alpha-BeCl2 (Ibam), +3.6% biaxial strain in the (001) plane, other dimensions held by rVV10 -> theoretical Eg (direct) 6.375 eV
NaAsF4 (R-3m) by rev-vdW-DF2 (remark: doubtful) -> effective mass of electrons 1.84 m_0
KTi2CP (P4mm), (110) plane strained biaxially by -2.25% by DFT-PBEsol -> lowest optical-branch frequency at the BZ center (negative for an imaginary mode) 88.46 cm^-1
ordered Mg0.5Zn0.5O (R-3m), (0001) plane strained biaxially by -2.4% by DFT-PBE -> theoretical Eg (direct) 2.855 eV; vs observed: Mg0.5Zn0.5O (alloy, P63mc): band gap = 4.5 eV (film)
MnFe5Se6 (P-3m1) by MACE-MPA-0 (machine-learned potential) -> lowest optical-branch frequency at the BZ center (negative for an imaginary mode) 47.03 cm^-1
ordered Ge2.5Si0.5N4 (I-4) by PET-MAD-S 1.6 (machine-learned potential) -> bulk modulus B0 220 GPa
AgCuS (Cmcm), -2.4% uniaxial strain along [100] by DFT (r2SCAN) -> volume 18.3 A^3/atom; vs observed: unstrained AgCuS (Cmcm): volume = 18.00 Å³/atom (diffraction)
ordered Ge0.8Si0.2 (C2/m) by PET-OMAD-S (machine-learned potential) -> formation enthalpy 0.01 eV per atom
ordered Ag2Sb0.5As0.5 (P4mm) by PET-MAD-S 1.6 (machine-learned potential) -> volume 19.7 A^3/atom
ordered In0.375Ga0.625As (P3m1) by PET-MAD-S 1.6 (machine-learned potential) -> formation enthalpy -0.38 eV per atom
Mg3Zn3W2N8 (Pm), +1.5% biaxial strain in the (001) plane by DFT-PBEsol -> unit-cell edge length a 5.346 Å, lattice constant b 6.722 Å, unit cell dimension c 5.650 Å, calculated density 6.124 g/cm3, average nearest-neighbor distance 1.944 Å, d_min(Mg–first shell) 2.062 Å
Ca5Ga2As6 (Pbam) by DFT (r2SCAN) -> d_max from Ga to its first coordination shell 2.683 Å
TaGe (F-43m) by DFT (r2SCAN) (remark: without LO-TO splitting) -> highest Γ-point phonon frequency 244 cm^-1
ordered Si0.5Sn0.25Ge0.25O2 (Cmm2) by MACE-MPA-0 (machine-learned potential) (remark: without LO-TO splitting) -> highest Γ-point phonon frequency 868 cm^-1
AlTaO4 (aluminum tantalate) (C2/m) by DFT-PBE -> volume 12.1 A^3/atom; vs observed: volume = 11.73 Å³/atom (diffraction)
LaBiAl2O6 (R32), -4.5% biaxial strain in the (0001) plane by PBE+D4 -> volume 10.1 A^3/atom
ordered W0.5Mo0.5Te2, 2D sheet, +0.75% in-plane uniaxial strain perpendicular to the shortest lattice vector by HSE06@PBE -> E_vac − E_CBM 3.23 eV
AgAlSSe (R3m), (0001) in-plane biaxial strain of +3%, no out-of-plane cell relaxation by DFT-PBE -> lowest optical-branch frequency at the BZ center (negative for an imaginary mode) 51.86 cm^-1
PbSrIr2O6 (P-6m2) by DFT (r2SCAN) -> theoretical Eg 0.00 eV
CoPdNi (P3m1), -3% biaxial strain in the (11-20) plane, other dimensions held by DFT-PBE -> average DOS within approximately ±0.2 eV of the Fermi level 1.191 states/eV per atom, Fermi velocity averaged over the Fermi surface 3.041 10⁵ m/s, spin polarization near EF -72.49 %, highest spin moment of any atom 1.811 μB, energy relative to the unstrained structure 34.13 meV per atom, average in-plane stress (tensile positive) -15.47 GPa
TaS2 (tantalum disulfide), 2D sheet, in-plane strain: +1%, biaxial by PET-OMat-S (machine-learned potential) (remark: without LO-TO splitting) -> highest Γ-point phonon frequency 391 cm^-1
In2Ga2SeSTe2, sheet by PBEsol+D3(BJ) (remark: doubtful) -> ionization potential 5.45 eV
SnPbSSe (Pm), -0.75% uniaxial strain along [010] by rev-vdW-DF2 -> d_max from Sn to its first coordination shell 2.807 Å
HfZr2N3 (I4/mmm), -2% biaxial strain in the (100) plane by DFT-PBE -> average DOS within approximately ±0.2 eV of the Fermi level 0.293 states/eV per atom